Crystal & Space group & System & measured & Functional & V/N [Å^3/atom] \\
\hline
rock-salt TiC & Fm-3m & +0.5% uniaxial strain along [110] & unstrained TiC (Fm-3m): volume 10.13 Å³/atom (diffraction) & TM & 10.1 \\
ReB$_3$ & R$\bar{3}$m & -1.5% isotropic strain within the (0001) plane & - & PET-MAD-S 1.6 (machine-learned potential) & 8.8 \\
TiZrS$_2$Se$_2$ & P$\bar{3}$m1 & - & - & r²SCAN+rVV10 & 22.3 \\
VRuCu2 & P4/mmm & - & - & PET-OMat-S (machine-learned potential) & 12.7 \\